With r2SCAN, we obtain for LaFe2AlO6 [Imm2] a mean atomic volume of 11 A^3/atom.
Calculations on TiSiO4 [#47] with MACE-MPA-0 (machine-learned potential) yield a mean atomic volume of 9 A^3/atom.
With r²SCAN+D3(BJ)-ATM, we obtain for In4P3As [P3m1] a mean atomic volume of 26 A^3/atom.
With PBEsol, we obtain for PtTe2 [Pnma] a mean atomic volume of 25 A^3/atom. Measurements on PtTe2 (P-3m1) find a volume of 24.43 Å³/atom (diffraction).